Calculated properties

We ran rSCAN on Ge1 Sc4 Sn1 Te8 (C222) (remark: doubtful) and found that its harmonic mean of the directional hole effective masses is 0.444 mₑ. When the (010) surface plane of As3 Bi1 Se6 (P21/m) (5.7 Å thick) is calculated with HISS+SOC, the calculated E_g^dir is 1.042 eV. We ran rMS-RPBEl on the (001) surface plane of rock-salt thorium monocarbide (Fm-3m) (5.3 Å thick) (remark: doubtful: it includes the strain energy of another functional's geometry) and found that its E_surf is 0.71 J/m2. We ran r²SCAN on a film with its surfaces parallel to the (100) planes of Al1 Ca1 Ga2 Mg1 (film thickness ~11 Å) and found that its DOS within ~0.2 eV of E_F is 0.356 states/eV per atom. We ran r²SCAN on the (001) surface of ZrNi4P2 (P42/mnm) (8.9 Å film) and found that its DOS within ~0.2 eV of E_F is 0.727 states/eV per atom. When the (010) surface plane of C1 Ga2 La2 Ru2 (C2/m) (10.6 Å thick) is calculated with MACE-MPA-0 (machine-learned potential), the E_surf is 1.26 J/m2. We ran PET-OMat-S (machine-learned potential) on the (100) surface plane of F4 K1 Mo1 Na1 O2 (P4/nmm) (6.0 Å thick) and found that its E_surf is 0.19 J/m2. We ran HSEsol on In substituting for Tc in SrTcO3 (C2/m) (1 in 6) and found that its calculated largest spacing between adjacent energy levels near the Fermi level is 1.342 eV and its calculated HOMO-LUMO gap is 1.342 eV. We ran HSE on Ag2HgGeTe2S2 (C2) and found that its calculated band-gap energy is 1.06 eV. We ran r2SCAN+D3(BJ) on Se3 Te1 W2 (P1) and found that its lattice parameter along the a axis is 3.355 Å, its unit-cell edge length b is 5.802 Å and its c-axis lattice parameter is 13.84 Å. We ran HISS on Hf1 N4 Ti7 (Imm2) and found that its DOS within ~0.4 eV of E_F is 0.339 states/eV per atom. When a neutral Cu vacancy (site 7 of 7) in Cu14AlSn (Amm2) (48-atom cell, from the pure elements) is calculated with vdW-DF2 (remark: doubtful: it includes the strain energy of another functional's geometry), the formation energy E_f is -0.21 eV. We ran r2SCAN+D3(BJ) on a neutral native carbon interstitial (C_i) in CuN3C3H4Cl (P-1) (periodic cell with 24 atoms) and found that its cell spin magnetic moment is 2 μB. When B1 La1 N1 Pt1 (P4/nmm) is calculated with r²SCAN, the atomic volume is 14.5 A^3/atom. We ran vdW-DF2 on the (010) surface of Gd2Si2O7 (P21/c) (16.5 Å film) and found that its largest atomic spin magnetic moment is 6.758 μB. We ran HSE on a film with its surfaces parallel to the (110) planes of Fe2 Rh1 Zr3 (roughly 9 Å in thickness, a {110} face of the cubic parent, outermost iron substituted with nickel) and found that its magnetic moment per atom is 0.11 Bohr magnetons per atom. When Ru2Cu3Al5 (C2/m) is calculated with GGA-PBEsol, the DOS within ~0.4 eV of E_F is 0.318 states/eV per atom. When Ni2B (dinickel boride) (Pnma) is calculated with GGA-PBEsol, the bulk modulus B_0 is 277 GPa. Experiment gives Ni2B (I4/mcm) a bulk modulus of 236.8 GPa (powder, high-pressure X-ray diffraction). We ran LDA on Ca1 I6 Sr2 (C2/m) and found that its harmonic mean of the directional hole effective masses is 0.891 mₑ. We ran LDA on the (100) surface plane of Al2 As3 B1 (I-4m2) (3.8 Å thick) and found that its calculated E_g^dir is 1.123 eV. When substitutional palladium on the aluminum site (Pd_Al) (next to 8 Al and 4 Rh) in Al5 Rh2 (P63/mmc) (sublattice concentration 1/20) is calculated with OFR2 (remark: doubtful: it includes the strain energy of another functional's geometry), the substitution energy is 0.13 eV. We ran OFR2 on Ge1 Pd1 Zr1 (Pnma) and found that its calculated HOMO-LUMO gap is 0.000 eV. We ran r²SCAN on the (010) surface plane of Be1 Te2 Zn1 (Pna21) (4.1 Å thick) and found that its ionization energy is 6.02 eV. We ran r2SCAN+D3(BJ) on the (101) surface plane of CuAlSe2 (copper aluminum diselenide) (P42/m) (4.2 Å thick) and found that its E_surf is 0.52 J/m2. We ran AM05 on a neutral O vacancy (next to 1 Ge, 1 Hf and 1 Si) in HfGeSi2O8 (Immm) (36-atom cell, from the pure elements) (remark: doubtful: it includes the strain energy of another functional's geometry) and found that its formation energy E_f is 4.07 eV. When AlSe (Cm) is calculated with vdW-DF2, the atomic volume is 27.5 A^3/atom. When substitutional arsenic on the tellurium site (As_Te) (next to 2 Cd and 2 Hg) in Cd4 Hg1 S3 Te2 (Cm) (sublattice concentration 1/6) is calculated with r2SCAN+SOC (remark: doubtful: it includes the strain energy of another functional's geometry), the substitution energy is 1.08 eV. When substitutional sulfur on the tellurium site (S_Te) in Br4 Cl2 Rb2 Te1 (I4/m) (sublattice concentration 1/4) is calculated with LDA (remark: doubtful: it includes the strain energy of another functional's geometry), the substitution energy is 1.37 eV. We ran MS0 on Sn2Se3 (tin sesquiselenide) (P-3m1) and found that its DOS within ~0.2 eV of E_F is 0.343 states/eV per atom. We ran BEEF-vdW on Ga substituting for Zn in Sc2RuZn4 (P4/nmm) (1 in 16) and found that its DOS within ~0.4 eV of E_F is 0.349 states/eV per atom. We ran HSE on a neutral N interstitial in ScGe3 (Cmcm) (32-atom cell, Sc-rich) (remark: doubtful: it includes the strain energy of another functional's geometry) and found that its formation energy E_f is 0.81 eV. When CuF3 (copper(III) fluoride) (Im-3) is calculated with HSE, the DOS within ~0.4 eV of E_F is 0.234 states/eV per atom.